Calculated properties

r2SCAN+rVV10 gives NaLiCaBr4 (Imma) an E above hull of 12 meV per atom, an energy of cohesion of 3.54 eV per atom and a density ρ of 3.25 g/cm3. r²SCAN predicts that ordered W0.5Mo0.5Si2 (P4/mmm) has a product of resistivity and electron mean free path along the least favourable axis of 59.9 ×10⁻¹⁶ Ω m². r²SCAN gives BaThF6 (P-1) an E above hull of 0.0 meV per atom, an energy of cohesion of 6.04 eV per atom, a density ρ of 6.18 g/cm3 and a heat of formation with spin-orbit effects included of -4.385 eV per atom. In experiments on BaThF6 (phase not stated), the density is 6.7 g/cm³. HSE predicts that 2H-silver nickelate (P6_3/mmc) has a magnitude of the largest Ni magnetic moment within atomic spheres of 1.24 μ_B and a magnitude of the largest O magnetic moment within atomic spheres of 0.12 μ_B. In experiments on AgNiO2 (2H hexagonal, charge-ordered sqrt3 x sqrt3 cell, P6322), the ordered moment is 1.522 μB (for Ni, 4 K, neutron powder diffraction).